With LDA, we obtain for monoclinic GeSiN2O (Cc, #9) a volume of 13 Å³ per atom. With PBEsol, we obtain for TiW (Cmmm) a volume of 16 Å³ per atom. Calculations on rhombohedral CdMgSn2O6 (R3, #146) with PBE yield a volume of 13 Å³ per atom. Calculations on monoclinic CoNiGeSi (P21/m, #11) with PET-OMat-S (machine-learned potential) yield a volume of 13 Å³ per atom. With LDA, we obtain for rhombohedral MgPb (R-3m, #166) a volume of 25 Å³ per atom. Calculations on orthorhombic ordered Zr0.5Ti0.5O2 (P21212, #18) with optB88-vdW yield a volume of 12 Å³ per atom. Calculations on orthorhombic Si2C (C2221, #20) with GFN1-xTB (tight binding) yield a volume of 14 Å³ per atom. Calculations on orthorhombic ordered Hf0.5Ti0.5Si (Pmn21, #31) with PBE yield a volume of 16 Å³ per atom. Calculations on trigonal ZrSSe (P-3m1, #164) with rev-vdW-DF2 yield a volume of 24 Å³ per atom. Calculations on monoclinic ordered CdS0.25Se0.75 (Cm, #8) with Stillinger-Weber (force field) yield a volume of 27 Å³ per atom. Calculations on LiTaO3 (C2/m) with MACE-MPA-0 (machine-learned potential) yield a volume of 13 Å³ per atom. When LiTaO3 (R3c) is measured, the volume is 10.57 Å³/atom (293 K, diffraction). Calculations on tetragonal ScZrTiTaO8 (I-4, #82) with SevenNet-l3i5+D3(BJ) (machine-learned potential) yield a volume of 11 Å³ per atom. With PBE, we obtain for monoclinic Nb2W2Mo (C2/m, #12) a volume of 17 Å³ per atom. Calculations on Cs2PbGeI6 (P4/m) with PET-MAD-S 1.6 (machine-learned potential) yield a volume of 46 Å³ per atom. Calculations on trigonal TaPbSeS (P31m, #157) with PET-OMat-S (machine-learned potential) yield a volume of 24 Å³ per atom. With LDA, we obtain for laurionite-type HPbOBr a volume of 18 Å³ per atom. With rigid-ion Morse (force field), we obtain for cubic perovskite CaSnO3 (Pm-3m, #221) a volume of 13 Å³ per atom. Measurements on CaSnO3 (Pm-3m) find a volume of 10.97 Å³/atom (diffraction). With PBEsol, we obtain for monoclinic ordered Sc0.5Al0.5N (Cm, #8) a volume of 12 Å³ per atom. With rigid-ion Morse (force field), we obtain for cubic SrTiO3 (Pm-3m) a volume of 12 Å³ per atom. When it is measured, the volume is 11.91 Å³/atom (diffraction). Calculations on Ge5C3 (P-43m) with r2SCAN yield a volume of 14 Å³ per atom. With PBEsol, we obtain for tetragonal ordered Sn0.5Ge0.5O2 (P-421m, #113) a volume of 11 Å³ per atom. With PBE, we obtain for dolomite-type BaB2TiO6 (R-3, #148) a volume of 12 Å³ per atom. Experiment gives it a volume of 11.92 Å³/atom (diffraction). Calculations on tetragonal SnGe2N4 (I-42d, #122) with optB88-vdW yield a volume of 13 Å³ per atom. Calculations on Zr3Ti2N5 (C2/m) with PBE yield a volume of 11 Å³ per atom. With PET-OMAD-S (machine-learned potential), we obtain for rhombohedral PbSi7 (R3m, #160) a volume of 22 Å³ per atom. Calculations on monoclinic Na4ZrCO6 (C2, #5) with PET-MAD-S 1.6 (machine-learned potential) yield a volume of 14 Å³ per atom. With PBEsol, we obtain for half-Heusler YNiBi a volume of 22 Å³ per atom. Calculations on ZrVTeS7 (P1) with PBEsol yield a volume of 19 Å³ per atom. With PBEsol, we obtain for monoclinic Sc6AlInN8 (Cm, #8) a volume of 11 Å³ per atom. With GFN1-xTB (tight binding), we obtain for monoclinic In4N3As (Cm, #8) a volume of 19 Å³ per atom. With PBE+D3(BJ), we obtain for rhombohedral CrSiTe3 (R-3, #148) a volume of 26 Å³ per atom. With PET-OMAD-S (machine-learned potential), we obtain for tetragonal KAu4Sn2 (I4/mcm, #140) a volume of 23 Å³ per atom. When KAu4Sn2 (I-4c2) is measured, the volume is 22.86 Å³/atom (diffraction).